- Pb<sub>3</sub>ZrTi<sub>2</sub>O<sub>9</sub> in Pmm2: r²SCAN unit cell dimension a 3.979 Å, lattice parameter b 11.83 Å, c-axis lattice parameter 4.321 Å, mass per unit volume 7.777 g/cm^3, mean nearest-neighbour (NN) spacing 2.024 Å
- Si<sub>7</sub>C<sub>3</sub>Ge<sub>4</sub> in Imm2, at 10 GPa: GGA-PBEsol unit cell dimension a 3.436 Å, lattice parameter b 3.440 Å, c-axis lattice parameter 34.74 Å, mass per unit volume 4.231 g/cm^3, mean nearest-neighbour (NN) spacing 2.081 Å, shortest Ge–neighbor distance in the first coordination shell 2.250 Å
- Nb<sub>5</sub>Si<sub>3</sub> in I4/mcm, +3% biaxial strain in the (001) plane: GGA-PBEsol unit cell dimension a 6.742 Å, c-axis lattice parameter 11.55 Å, mass per unit volume 6.942 g/cm^3, mean nearest-neighbour (NN) spacing 2.595 Å, shortest Nb–neighbor distance in the first coordination shell 2.602 Å, distance from niobium to the furthest atom in its first coordination sphere 3.234 Å [experiment: unstrained Nb5Si3 (I4/mcm): density 7.16 g/cm³; unstrained Nb5Si3 (β, W5Si3 type, I4/mcm): a = 10, c = 5.07 Å]
- CdZn3Te4 in P3m1, -2.4% biaxial strain in the (0001) plane: GGA-PBEsol unit cell dimension a 4.244 Å, c-axis lattice parameter 14.60 Å, mass per unit volume 5.970 g/cm^3, mean nearest-neighbour (NN) spacing 2.630 Å, shortest Zn–neighbor distance in the first coordination shell 2.613 Å, distance from zinc to the furthest atom in its first coordination sphere 2.625 Å
- Li<sub>2</sub>PtOsO<sub>6</sub> in R-3, -1% biaxial strain in the (0001) plane: GGA-PBE unit cell dimension a 5.085 Å, c-axis lattice parameter 13.48 Å, mass per unit volume 8.170 g/cm^3, mean nearest-neighbour (NN) spacing 1.913 Å, shortest Os–neighbor distance in the first coordination shell 1.924 Å, distance from osmium to the furthest atom in its first coordination sphere 1.924 Å
- YInN<sub>2</sub> in Cm: GGA-PBEsol unit cell dimension a 17.23 Å, lattice parameter b 3.396 Å, c-axis lattice parameter 5.846 Å, mass per unit volume 7.165 g/cm^3, mean nearest-neighbour (NN) spacing 2.336 Å, β (conventional cell) 109.6 degrees
- KBaFe<sub>4</sub>As<sub>4</sub> in Cmmm: GGA-PBE unit cell dimension a 5.560 Å, lattice parameter b 13.17 Å, c-axis lattice parameter 5.561 Å
- MgNb<sub>2</sub>O<sub>6</sub> in P4<sub>2</sub>/mnm: GGA-PBE unit cell dimension a 4.777 Å, c-axis lattice parameter 9.226 Å, mass per unit volume 4.829 g/cm^3, mean nearest-neighbour (NN) spacing 2.002 Å [experiment: MgNb2O6 (columbite, Pbcn): density 5.04 g/cm³]
- ZrTiN<sub>2</sub> in P4/mmm, -2.4% biaxial strain in the (001) plane: GGA-PBE unit cell dimension a 3.075 Å, c-axis lattice parameter 4.489 Å, mass per unit volume 6.537 g/cm^3, mean nearest-neighbour (NN) spacing 2.174 Å, shortest Ti–neighbor distance in the first coordination shell 2.174 Å, distance from titanium to the furthest atom in its first coordination sphere 2.244 Å
- HfTaMoC<sub>3</sub> in C2: GGA-PBE unit cell dimension a 5.505 Å, lattice parameter b 9.520 Å, c-axis lattice parameter 3.172 Å, mass per unit volume 12.01 g/cm^3, mean nearest-neighbour (NN) spacing 2.230 Å
- TiAl in R-3m: GGA-PBE unit cell dimension a 2.884 Å, c-axis lattice parameter 14.00 Å, mass per unit volume 3.698 g/cm^3, mean nearest-neighbour (NN) spacing 2.867 Å, closest interatomic contact involving aluminum 2.867 Å [experiment: TiAl (γ, L1_0, P4/mmm): density 3.837 g/cm³]
- Ni<sub>3</sub>TeP<sub>3</sub>Cl<sub>3</sub> in R3, +1.6% uniaxial strain along [0001]: PBE+D3(BJ) unit cell dimension a 5.797 Å, c-axis lattice parameter 20.41 Å, mass per unit volume 4.218 g/cm^3, mean nearest-neighbour (NN) spacing 2.256 Å, shortest Ni–neighbor distance in the first coordination shell 2.123 Å, distance from nickel to the furthest atom in its first coordination sphere 2.411 Å
- NiGa4Al in I4/mcm: GGA-PBE unit cell dimension a 6.297 Å, c-axis lattice parameter 9.784 Å
- SnSi<sub>4</sub>Ge<sub>5</sub> in Cm: GGA-PBEsol unit cell dimension a 13.26 Å, lattice parameter b 4.005 Å, c-axis lattice parameter 9.800 Å, mass per unit volume 4.355 g/cm^3, mean nearest-neighbour (NN) spacing 2.422 Å, β (conventional cell) 119.4 degrees
- ZnHfP<sub>2</sub> in R3m, at 4 GPa: GGA-PBE unit cell dimension a 3.989 Å, c-axis lattice parameter 18.93 Å, mass per unit volume 5.842 g/cm^3, mean nearest-neighbour (NN) spacing 2.395 Å, shortest Hf–neighbor distance in the first coordination shell 2.414 Å, distance from hafnium to the furthest atom in its first coordination sphere 2.508 Å
- Nb<sub>2</sub>ZrMoO<sub>8</sub> in Pmm2: GGA-PBEsol unit cell dimension a 3.520 Å, lattice parameter b 3.521 Å, c-axis lattice parameter 9.883 Å, mass per unit volume 6.791 g/cm^3, mean nearest-neighbour (NN) spacing 2.081 Å, shortest O–neighbor distance in the first coordination shell 2.052 Å
- Sr<sub>2</sub>Cu<sub>3</sub>O<sub>5</sub> in Immm, -1% biaxial strain in the (100) plane: GGA-PBEsol unit cell dimension a 3.442 Å, lattice parameter b 3.875 Å, c-axis lattice parameter 18.17 Å, mass per unit volume 6.111 g/cm^3, mean nearest-neighbour (NN) spacing 2.058 Å, shortest Sr–neighbor distance in the first coordination shell 2.588 Å
- Hf<sub>3</sub>ZrS<sub>7</sub>Se in Cm, +1.2% uniaxial strain along [010]: PBE+D3(BJ) unit cell dimension a 23.96 Å, lattice parameter b 3.665 Å, c-axis lattice parameter 6.254 Å, mass per unit volume 5.821 g/cm^3, mean nearest-neighbour (NN) spacing 2.546 Å, shortest Zr–neighbor distance in the first coordination shell 2.543 Å
- WMoO<sub>6</sub> in P4mm, +2% biaxial strain in the (001) plane: GGA-PBEsol unit cell dimension a 5.410 Å, c-axis lattice parameter 3.902 Å, mass per unit volume 5.464 g/cm^3, mean nearest-neighbour (NN) spacing 1.838 Å, shortest O–neighbor distance in the first coordination shell 1.726 Å, distance from oxygen to the furthest atom in its first coordination sphere 1.928 Å
- YSi2 in P6/mmm, +2% biaxial strain in the (0001) plane: GGA-PBEsol unit cell dimension a 4.151 Å, c-axis lattice parameter 3.836 Å, mass per unit volume 4.208 g/cm^3, mean nearest-neighbour (NN) spacing 2.621 Å, shortest Y–neighbor distance in the first coordination shell 3.070 Å, distance from yttrium to the furthest atom in its first coordination sphere 3.070 Å [experiment: unstrained YSi2 (P6/mmm): a = 3.83, c = 4.14 Å (diffraction); unstrained YSi2 (hexagonal, P6/mmm): density 4.265 g/cm³ (X-ray)]
- Ge<sub>7</sub>Si<sub>3</sub> in R3m: GGA-PBE unit cell dimension a 4.003 Å, c-axis lattice parameter 48.98 Å, mass per unit volume 4.344 g/cm^3, mean nearest-neighbour (NN) spacing 2.431 Å, shortest Ge–neighbor distance in the first coordination shell 2.427 Å, distance from germanium to the furthest atom in its first coordination sphere 2.492 Å
- Na2V2CrO7 in P-421m: PBE+U unit cell dimension a 8.814 Å, c-axis lattice parameter 5.062 Å
- FeBi<sub>2</sub>Se<sub>4</sub>, atomically thin sheet: LDA unit cell dimension a 3.927 Å, mean nearest-neighbour (NN) spacing 2.711 Å, separation of the outermost nuclei along the surface normal 9.891 Å, shortest Fe–neighbor distance in the first coordination shell 2.605 Å, distance from iron to the furthest atom in its first coordination sphere 2.605 Å
- TiPdSi2 in Pmn21, +1% uniaxial strain along [100]: GGA-PBE unit cell dimension a 3.955 Å, lattice parameter b 5.823 Å, c-axis lattice parameter 5.076 Å, mass per unit volume 5.979 g/cm^3, mean nearest-neighbour (NN) spacing 2.556 Å, shortest Ti–neighbor distance in the first coordination shell 2.610 Å